Computed values

LaBe2H7 in Pa-3, no. 205 by r²SCAN => calculated band gap 3.9 eV
Cu2WO4 in Fmm2 by r2SCANh => calculated band gap 1.2 eV [observed: Cu2WO4 (P1): band gap = 1.97 eV (powder, diffuse reflectance)]
MgSnF4 in C2 by r2SCAN+rVV10 => calculated band gap 3.8 eV
ordered Zr0.5Ti0.5I2 in Pmn21, no. 31 by r2SCAN+rVV10 => calculated band gap 0.5 eV
beryllium monoxide (BeO) in P63/mmc, no. 194 by GGA-PBE => calculated band gap 5.3 eV [observed: BeO (P63mc): band gap = 10.6 eV]
ordered ReSe1.5S0.5 in P-1, no. 2 by DD-r2SCANH with spin-orbit coupling => calculated band gap 1.6 eV
CdSO4 in R-3 by HSE => calculated band gap 4.5 eV
CrVO3F in P21, no. 4 by r2SCAN+U => calculated band gap 0.8 eV
AlB2AsO6 in C2 by HSE => calculated band gap 6.3 eV
AgAl3S5 in P21, no. 4 by HSE => calculated band gap 3.4 eV
RbLaTe4 in P4/nbm, no. 125 by HSE => calculated band gap 1.0 eV
TeO2 in Fdd2 by r2SCAN+rVV10 => calculated band gap 3.5 eV [observed: TeO2 (P41212): optical gap = 3.5 eV]
Ba3MnPdO5 in C2/c, no. 15 by HSE => calculated band gap 1.3 eV
Mn2Ir3 in I4/mmm by r²SCAN => calculated band gap 0.0 eV
indium zinc sulfide (ZnIn2S4) in Imma, no. 74 by HSE => calculated band gap 1.8 eV [observed: ZnIn2S4 (hexagonal, P63mc): optical gap = 2.44 eV (powder, hydrothermal flower-like particles about 1 um across, approximate value, UV-vis diffuse reflectance)]
W3B2 in P4/mbm by GGA-PBE => calculated band gap 0.0 eV
LuAuO2 in R-3m, no. 166 by HSE => calculated band gap 3.5 eV
LiLa3Sb2Te3 in P63/mcm by GGA-PBE => calculated band gap 0.0 eV
Hg3Ni2Te2F6 in P-3m1, no. 164 by r²SCAN => calculated band gap 2.2 eV
Sc2CoSb4 in P-4m2, no. 115 by GGA-PBE => calculated band gap 0.0 eV
RbCdSb in P-6m2, start: HSE06 by GW (G₀W₀@HSE06) => calculated band gap 0.8 eV
Cs3MgBr4Cl in I4/mcm, no. 140 by HSE => calculated band gap 5.5 eV
K2TiTeO6 in Fm-3m, no. 225 by GGA-PBE => calculated band gap 1.2 eV
cubic zirconium oxide sulfide by HSE => calculated band gap 3.5 eV
ordered In0.5Al0.5Cl2 in P21/c, no. 14 by HSE => calculated band gap 4.8 eV
Na2ZnF4 in Fd-3m by HSE => calculated band gap 7.2 eV
Ta5W2B12 in Immm, no. 71 by GGA-PBE => calculated band gap 0.0 eV
Na6O(SeO4)2 in Fm-3m, no. 225 by HSE => calculated band gap 3.3 eV
lutetium cobalt oxide perovskite in Pnma, no. 62 by GGA-PBEsol => calculated band gap 0.4 eV
Cs2BeHBr3 in P21/c by r2SCAN+rVV10 => calculated band gap 5.4 eV
LaHfSbO6 in P-6c2 by HSE => calculated band gap 5.1 eV
sodium tellurate(IV) (Na2TeO3) in P31, no. 144 by GGA-PBE => calculated band gap 3.0 eV